Simulation summary

Q: What does PBE give for ZrN in P63/mmc?
A: The density of states N(E) averaged over approximately EF ± 0.2 eV is 0.275 states/eV per atom, the Hill-averaged shear modulus GH is 143.3 GPa, the E_VRH is 359.9 GPa, the second-order elastic constant C11 is 472.7 GPa, the second-order elastic constant C12 is 139.4 GPa and the second-order elastic constant C13 is 118.8 GPa.
In experiments on ZrN (Fm-3m), the shear modulus is 160 GPa. In experiments on ZrN (fcc, Fm-3m), the Young's modulus is 510 GPa.

Task: estimate the PET-OMat-S+D3(BJ) (machine-learned potential) result for cristobalite-type germanium(IV) oxide in P4₁2₁2.
Answer: second-order elastic constant C44 43.31 GPa

Q: What does MACE-MPA-0 (machine-learned potential) give for Mg₂TiGeO₆ in R3 (-0.8% [0001] uniaxial strain)?
A: The cell volume per atom is 10.3 Å³ per atom.

Q: What does PBEsol give for Li₂TaNbO₆ in R3 (-1% equibiaxial strain in (0001))?
A: The lattice parameter a is 5.086 angstrom, the unit cell dimension c is 13.88 angstrom, the calculated density is 6.147 g cm⁻³, the avg. NN distance rNN is 1.924 angstrom, the minimum distance from Ta to its nearest neighbors is 1.905 angstrom and the distance from Ta to its farthest first-shell neighbor is 2.079 angstrom.

Task: estimate the r2SCAN result for Pb₂TaSnO₆ in P4/mmm.
Answer: density of states N(E) averaged over approximately EF ± 0.2 eV 0.362 states/eV per atom

Q: What does PBEsol give for NbTi₃C₂Si₂ in Pmm2 (+1% equibiaxial strain in (010))?
A: The density of states N(E) averaged over approximately EF ± 0.2 eV is 0.686 states/eV per atom, the strain energy Es is 2.670 meV per atom and the mean in-plane stress σ∥ (positive = tensile) is 3.164 GPa.

Task: estimate the r2SCAN result for BiInS₃ in R3c.
Answer: relative permittivity εr (electronic contribution, averaged over directions) 9.541 and orientationally averaged refractive index in the long-wavelength limit 3.089

Q: What does PBE give for Sr₂ZrNbO₆ in P4/mmm?
A: The second-order elastic constant C33 is 317.7 GPa and the second-order elastic constant C44 is 63.16 GPa.

Q: What does LDA give for cobalt ferrite (CoFe₂O₄) in Fd3̄m?
A: The density of states N(E) averaged over approximately EF ± 0.4 eV is 0.925 states/eV per atom, the spin polarization near EF is -87.73 % and the maximum spin magnetic moment on a single atom is 2.102 μB.

Q: What does LDA (VWN) give for CdZnS2 in P3m1?
A: The calculated minimum direct band gap is 1.153 eV.

Task: estimate the GW (G0W0 from PBE) result for InAlPSb in Pmm2 (+2.4% strain along [001], no Poisson relaxation).
Answer: calculated minimum direct band gap 0.540 eV

Q: What does LDA give for Na5LiSe6 in P-62m (at 6 GPa)?
A: The density of states N(E) averaged over approximately EF ± 0.4 eV is 0.351 states/eV per atom.

Task: estimate the r2SCAN result for Pb₂ZrSnSe₆ in Cm (+1.5% shear, axes [100] and [010]).
Answer: electron effective mass m* 0.62 m₀

Q: What does rev-vdW-DF2 give for La8Te in P-62m (+4.5% biaxial strain in the (11-20) plane, other dimensions held)?
A: The density of states N(E) averaged over approximately EF ± 0.2 eV is 1.496 states/eV per atom.

Q: What does PBEsol give for SrFeCdBi in I4/mmm?
A: The calculated density is 7.481 g cm⁻³, the avg. NN distance rNN is 2.934 angstrom, the lattice parameter a is 4.410 angstrom, the unit cell dimension c is 21.22 angstrom and the mean distance between the cadmium site and the 4 closest atoms is 3.118 angstrom.

Q: What does rigid-ion Morse (force field) give for cubic perovskite barium metatitanate (-3.6% strain along [110], no Poisson relaxation)?
A: The strain energy Es is 17.51 meV per atom and the σ_uniaxial (tensile > 0) is -12.69 GPa.

Task: estimate the GW (G0W0 from LDA) result for cubic barium zirconium oxide in Pm3̄m (+1.6% [111] uniaxial strain).
Answer: calculated minimum direct band gap 5.052 eV
In the lab, unstrained BaZrO3 (cubic perovskite, Pm-3m) shows a smallest direct gap of 4.86 eV (UV-visible transmittance).

Task: estimate the LDA result for SnMgS₂ in P4mm.
Answer: electron effective mass m* 0.35 m₀

Q: What does PET-MAD-S 1.6 (machine-learned potential) give for CuO in P42/mmc (+1% uniaxial strain along [110])?
A: The cell volume per atom is 10.7 Å³ per atom.
Experiment gives unstrained CuO (C2/c) a volume of 10.13 Å³/atom (diffraction).

Q: What does PBE give for BaMnCu₉As₄ in C2/m?
A: The lattice parameter a is 23.93 angstrom, the b-axis length is 4.040 angstrom, the unit cell dimension c is 9.932 angstrom and the β (conventional cell) is 94.40 deg.

Task: estimate the LDA result for In₃Ga₂P₃As₂ in Imm2 (+0.75% equibiaxial strain in (010)).
Answer: calculated band gap 0.24 eV

Task: estimate the LDA result for TiAlO₃ in R3c.
Answer: cell volume per atom 9.2 Å³ per atom

Q: What does LDA give for HfTiAg in I4mm (+1% equibiaxial strain in (100))?
A: The density of states N(E) averaged over approximately EF ± 0.2 eV is 0.545 states/eV per atom and the Fermi-surface average of vF is 3.885 10⁵ m/s.

Task: estimate the PBE result for Hf₂TiN₃ in C2/m (+3.6% strain along [001], no Poisson relaxation).
Answer: density of states N(E) averaged over approximately EF ± 0.4 eV 0.377 states/eV per atom, strain energy Es 18.23 meV per atom and σ_uniaxial (tensile > 0) 14.36 GPa